Calculated properties

According to r2SCAN, Ca2RhGeO6 (P21/c) has an atomic volume of 10.9 Å3/atom.
At the r2SCAN level, Ag2IrWO6 (P-1) shows a theoretical band gap of 0.00 eV.
At the r2SCAN level, Sc₂Mn₇ (P1) shows a density of 5.35 g/cm³, an E_coh per atom of 3.48 eV/atom and a D(E_F) of 0.343 per eV per atom.
According to r²SCAN+rVV10, YAgTa₂Te₆ (P-1) has an E_form of -0.64 eV/atom.
At the r2SCAN level, AgZnAlO₃ (P3) shows an atomic volume of 11.2 Å3/atom.
Experimentally, Co (P63/mmc) has a bulk modulus of 191.4 GPa (300 K). At the r2SCAN level, Co (Im-3m) shows a B_0 of 209 GPa.
According to r2SCAN, Y₄Fe₆NiSi₉ (C2) has a modulus of rigidity (G) of 74 GPa and a modulus of elasticity in tension of 184 GPa.
At the r2SCAN level, Zr₂MnCoSi₂ (P2₁/m) shows a largest atom-resolved magnetic moment of 3.24 μB, a saturation magnetization of 0.00 T, an abs(P(E_F)) of 0.00 % and an energy advantage of parallel spin alignment over the best alternative arrangement of -29 meV per magnetic atom.
According to r2SCAN, NbV₅Au₂ (P-4m2) has an E_form of -0.12 eV/atom.
At the r2SCAN level, ZrNbO₄ (P-1) shows a largest atom-resolved magnetic moment of 0.41 μB, a saturation magnetization of 0.00 T and an energy advantage of parallel spin alignment over the best alternative arrangement of -6 meV per magnetic atom.
At the r²SCAN+rVV10 level, GaRuO4 (P21/c) shows an atomic volume of 10.2 Å3/atom.
Measurements on AlAsO4 (P3121) find a bulk modulus of 36 GPa (low-quartz type, single crystal, single-crystal X-ray diffraction in diamond-anvil cell). At the r2SCAN level, quartz-type AlAsO₄ shows a B_0 of 35 GPa.
At the r²SCAN+rVV10 level, NiIr₂S₄ (Fd-3m) shows an E_form of -0.48 eV/atom.
At the r²SCAN+U level, SrBiCoSbO₆ (Pc) shows an energy advantage of parallel spin alignment over the best alternative arrangement of -7 meV per magnetic atom.
According to r²SCAN+DMFT at 600 K with a fixed double counting, paramagnetic, skutterudite-type FeAs₃ (double counting: fixed, bands: r2scan, kelvin: 600) has an E_g (DMFT, paramagnetic) of 0.0 eV, a max. long-lived local moment m_z (DMFT, PM phase) of 0.81 μB and a largest instantaneous local magnetic moment along one axis from DMFT of 1.72 μB.
According to HSE06, MgAlNbWN₄ (Pbcm) has a theoretical band gap of 1.10 eV.
At the r2SCAN level, CuMgAuO₂ (Pmm2) shows a density of 9.04 g/cm³, a decomposition energy (negative if stable) of 48 meV atom⁻¹, an E_coh per atom of 4.39 eV/atom and a D(E_F) of 0.09 per eV per atom.
At the r2SCAN level, Co₂Rh₃Be₄ (I4/mmm) shows a theoretical band gap of 0.00 eV.
According to r2SCAN, WReFeB₆ (Pnma) has a density of 10.26 g/cm³, a decomposition energy (negative if stable) of 61 meV atom⁻¹, an E_coh per atom of 6.66 eV/atom and a D(E_F) of 0.33 per eV per atom.
According to r²SCAN+DMFT at 600 K with a fixed double counting, Zr2CrSi2 (P4/mbm) (double counting: fixed, bands: r2scan, kelvin: 600) has a magnetic-ion character at the poorer band edge in DMFT, set to 0 if gapless or if a wide band determines the gap of 0.00 %.
At the r²SCAN+U level, Ni₂InGaO₅ (P2₁/c) shows a density of 7.04 g/cm³ and a decomposition energy (negative if stable) of 77 meV atom⁻¹.
According to r²SCAN+rVV10, ScTi₂Se₆ (P-31m) (element: Mg) has an average binding energy per Mg atom in the voids of 2.67 eV, an average Mg insertion potential vs. Mg metal of 1.34 V, a volumetric swelling on magnesium uptake of 9.4 %, a number of Mg atoms inserted per formula unit of 1 and an energy above the convex hull of competing phases when fully loaded with magnesium of 36 meV atom⁻¹.
At the r²SCAN+rVV10 level, AuAs3 (I-42d) shows a density of 7.28 g/cm³, a decomposition energy (negative if stable) of 166 meV atom⁻¹, an E_coh per atom of 3.10 eV/atom and a D(E_F) of 0.17 per eV per atom.
At the r²SCAN+rVV10 level, BiVSiO₆ (Pc) shows a density of 5.27 g/cm³, a decomposition energy (negative if stable) of 38 meV atom⁻¹ and an E_coh per atom of 5.69 eV/atom.
According to r²SCAN+U, HgNiTi2O6 (R-3) has a modulus of rigidity (G) of 38 GPa and a modulus of elasticity in tension of 108 GPa.
At the r²SCAN+U level, FeAlCr₂O₆ (R3) shows a density of 4.93 g/cm³ and a decomposition energy (negative if stable) of 21 meV atom⁻¹.
At the r²SCAN+rVV10 level, CuCoIn₂Se₅ (P1) shows an E_form of -0.49 eV/atom.
At the r²SCAN+rVV10 level, AlSn₂Bi (P-1) shows a magnetic moment per atom of 0.00 Bohr magnetons per atom.
According to r2SCAN, LaTiAg₆ (Pm) has an E_form of -0.14 eV/atom.
According to r2SCAN, L10 NiPd (201) has a surface energy of 1.76 J/m².
At the r²SCAN+rVV10 level, K₃Mn₅Al₂O₁₄ (Cm) shows a density of 3.58 g/cm³, a decomposition energy (negative if stable) of 14 meV atom⁻¹ and an E_coh per atom of 5.19 eV/atom.
According to r²SCAN+U, Cu₂GeO₄ (C2/m) has a density of 5.87 g/cm³ and a decomposition energy (negative if stable) of 100 meV atom⁻¹.